Simulation summary

GeCr2VSe6 [R3, rhombohedral] by r2SCAN meta-GGA -> unit-cell edge length a 6.462 angstrom, lattice constant c 17.24 angstrom
CdCu2GeS2Te2 [Fmm2, orthorhombic], O replacing S (O_S), substituted fraction x = 1/8 by r2SCAN meta-GGA -> unit-cell edge length a 8.212 angstrom, b lattice parameter 8.332 angstrom, lattice constant c 11.10 angstrom, relative change in volume per atom -0.916 %
intermetallic RhNi3Pd2 [P4/mmm, tetragonal] by DFT (PBEsol) -> unit-cell edge length a 2.636 angstrom, lattice constant c 10.75 angstrom, crystal density 10.93 g/cm^3, mean nearest-neighbor separation 2.572 angstrom, mean nearest-neighbour (NN) distance of nickel for a coordination number of 12 2.603 angstrom
Cs2TlSb (cesium thallium antimonide) [P2_1/m, monoclinic], In replacing Tl (In_Tl), doped with 12.5% indium by HSE06 hybrid DFT -> unit-cell edge length a 7.879 angstrom, b lattice parameter 4.769 angstrom, lattice constant c 11.30 angstrom, mean distance between the dopant and its 2 nearest neighbours 2.934 angstrom, relative change in volume per atom -0.207 %
intermetallic Mn3Pt [Pm-3m, cubic], Li replacing Mn (Li_Mn), substituted fraction x = 1/24 by DFT (PBEsol) (remark: doubtful) -> unit-cell edge length a 3.654 angstrom, mean distance between the dopant and its 12 nearest neighbours 2.609 angstrom, relative change in volume per atom 5.285 %
LaRh6Sn4 [P-6m2], In substituting for Sn (6-fold site), 25% In by r2SCAN meta-GGA -> unit-cell edge length a 7.539 angstrom, lattice constant c 4.108 angstrom, mean distance between the dopant and its 6 nearest neighbours 2.703 angstrom, relative change in volume per atom 0.176 %
TiMo2Se6 [P3m1], Te substituting for Se (site 6 of 6), 1 in 24 by r2SCAN+rVV10 -> unit-cell edge length a 3.373 angstrom, lattice constant c 19.45 angstrom, mean distance between the dopant and its 3 nearest neighbours 2.708 angstrom, relative change in volume per atom 1.157 %
intermetallic Ni3Cu7 [C2/m, monoclinic] by r2SCAN meta-GGA -> unit-cell edge length a 12.73 angstrom, b lattice parameter 3.557 angstrom, lattice constant c 4.998 angstrom, crystal density 9.310 g/cm^3, mean nearest-neighbor separation 2.484 angstrom, β (conventional cell) 101.9 degrees
SrCu2O2 (strontium copper oxide) [I4_1/amd, tetragonal], Zr replacing Sr (Zr_Sr), substituted fraction x = 1/6 by r2SCAN meta-GGA -> unit-cell edge length a 5.491 angstrom, lattice constant c 9.655 angstrom, mean distance between the dopant and its 6 nearest neighbours 2.143 angstrom, relative change in volume per atom -0.372 %
intermetallic Mg5CuZn4 [P4/mmm, tetragonal] by r2SCAN meta-GGA -> unit-cell edge length a 3.210 angstrom, lattice constant c 16.38 angstrom
C2NH8Br [P2_1/m, monoclinic] by HSE06+D3 -> unit-cell edge length a 4.512 angstrom, b lattice parameter 6.129 angstrom, lattice constant c 8.323 angstrom
ZrPd2O6 (zirconium palladium oxide) [P-31m, trigonal], Ag replacing Pd (Ag_Pd), substituted fraction x = 1/6 by r2SCAN meta-GGA -> unit-cell edge length a 5.121 angstrom, lattice constant c 4.522 angstrom, mean distance between the dopant and its 6 nearest neighbours 2.075 angstrom, relative change in volume per atom 0.937 %
AgTeO3 [P2_1/m, monoclinic] by r2SCAN meta-GGA -> unit-cell edge length a 5.484 angstrom, b lattice parameter 7.413 angstrom, lattice constant c 6.940 angstrom
intermetallic Ti4Co3 [R-3, rhombohedral], Nb replacing Ti (Nb_Ti) (next to 7 Co and 7 Ti), substituted fraction x = 1/16 by r2SCAN meta-GGA (remark: doubtful) -> unit-cell edge length a 11.35 angstrom, lattice constant c 5.234 angstrom, mean distance between the dopant and its 14 nearest neighbours 2.814 angstrom, relative change in volume per atom 0.613 %
alpha-gallium oxide by r2SCAN meta-GGA -> unit-cell edge length a 4.998 angstrom, lattice constant c 13.47 angstrom, crystal density 6.407 g/cm^3, mean nearest-neighbor separation 1.932 angstrom, shortest interatomic contact 1.932 angstrom [expt.: a = 4.979, c = 13.429 Å (α (corundum type), 297 K, X-ray diffraction), density 6.48 g/cm³ (α, 293 K)]
intermetallic LaYSc6 [P-6m2, hexagonal] by r2SCAN meta-GGA -> unit-cell edge length a 6.872 angstrom, lattice constant c 5.365 angstrom
Al15In8GeAs20Sb4 [P3m1, trigonal] by r2SCAN meta-GGA -> unit-cell edge length a 8.345 angstrom, lattice constant c 20.57 angstrom
Ca2RhPt3Si4 [C222], As substituting for Si (site 3 of 3), 1 in 12 by r2SCAN meta-GGA -> unit-cell edge length a 5.805 angstrom, b lattice parameter 5.811 angstrom, lattice constant c 10.18 angstrom, mean distance between the dopant and its 5 nearest neighbours 2.550 angstrom, relative change in volume per atom 0.726 %
Fr2ZnCdSb2 (francium zinc cadmium antimonide) [Amm2, orthorhombic] by DFT (PBEsol) -> unit-cell edge length a 12.05 angstrom, b lattice parameter 4.716 angstrom, lattice constant c 8.122 angstrom, crystal density 6.242 g/cm^3, mean nearest-neighbor separation 3.147 angstrom, mean nearest-neighbour (NN) distance of antimony for a coordination number of 3 2.715 angstrom
Ga3In5P4As4 [P3m1, trigonal], Sn replacing In (Sn_In) (site 3 of 5), substituted fraction x = 1/15 by r2SCAN meta-GGA -> unit-cell edge length a 4.139 angstrom, lattice constant c 27.09 angstrom, mean distance between the dopant and its 4 nearest neighbours 2.591 angstrom
intermetallic CoAg [P3m1, trigonal], Cu replacing Ag (Cu_Ag) (site 1 of 2), substituted fraction x = 1/18 by r2SCAN meta-GGA -> unit-cell edge length a 2.707 angstrom, lattice constant c 8.845 angstrom, mean distance between the dopant and its 12 nearest neighbours 2.733 angstrom, relative change in volume per atom -0.812 %
intermetallic NbAu2 [P6/mmm, hexagonal] by r2SCAN meta-GGA -> unit-cell edge length a 4.662 angstrom, lattice constant c 2.743 angstrom, crystal density 15.65 g/cm^3, mean nearest-neighbor separation 2.709 angstrom, shortest interatomic contact 2.692 angstrom [expt.: a = 4.63, c = 2.73 Å (diffraction)]
Hf6Sc9As2N10 [Cm, monoclinic], near configuration by r2SCAN meta-GGA -> unit-cell edge length a 10.92 angstrom, b lattice parameter 10.04 angstrom, lattice constant c 8.045 angstrom, minimum As–As separation 3.112 angstrom
Sr3TiO5 (strontium titanium oxide) [I4/mcm, tetragonal] by HSE06 hybrid DFT -> unit-cell edge length a 6.913 angstrom, lattice constant c 11.44 angstrom
Zn5CdSe3Te3 [Cm, monoclinic], Au replacing Zn (Au_Zn) (site 3 of 5), substituted fraction x = 1/15 by r2SCAN meta-GGA -> unit-cell edge length a 15.70 angstrom, b lattice parameter 4.229 angstrom, lattice constant c 10.03 angstrom, mean distance between the dopant and its 4 nearest neighbours 2.633 angstrom, relative change in volume per atom 0.425 %
intermetallic Ti4TaMn [C2/m, monoclinic] by r2SCAN meta-GGA -> unit-cell edge length a 9.391 angstrom, b lattice parameter 4.467 angstrom, lattice constant c 5.453 angstrom, crystal density 7.448 g/cm^3, mean nearest-neighbor separation 2.546 angstrom, β (conventional cell) 123.6 degrees
Ca3Pd2Ag7 [R-3m], Co substituting for Pd, 25% Co by r2SCAN meta-GGA (remark: doubtful: the cells may be in different spin or electronic states, so their differences needn't come from the stated change) -> unit-cell edge length a 5.564 angstrom, lattice constant c 27.46 angstrom, mean distance between the dopant and its 6 nearest neighbours 2.729 angstrom, relative change in volume per atom -0.288 %
MgHg3Te4 (magnesium mercury telluride) [I-42m, tetragonal] by r2SCAN meta-GGA -> unit-cell edge length a 6.549 angstrom, lattice constant c 13.07 angstrom
Pb3Mg2S4Se [C2/m, monoclinic] by r2SCAN meta-GGA -> unit-cell edge length a 6.945 angstrom, b lattice parameter 4.009 angstrom, lattice constant c 17.03 angstrom
orthorhombic bismuth metasilicate [Cmc2_1, orthorhombic], H replacing O (H_O) (1-fold site), substituted fraction x = 1/20 by r2SCAN meta-GGA -> unit-cell edge length a 15.07 angstrom, b lattice parameter 5.586 angstrom, lattice constant c 5.390 angstrom, average distance from the impurity site to its closest neighbour 1.499 angstrom, relative change in volume per atom 1.563 %
ReSeTe [F-43m, cubic] by r2SCAN meta-GGA -> unit-cell edge length a 10.29 angstrom, crystal density 9.580 g/cm^3, mean nearest-neighbor separation 2.574 angstrom, shortest interatomic contact 2.445 angstrom
Hf2ZrTiN4 (hafnium zirconium titanium nitride) [P3m1, trigonal] by r2SCAN meta-GGA -> unit-cell edge length a 3.107 angstrom, lattice constant c 10.74 angstrom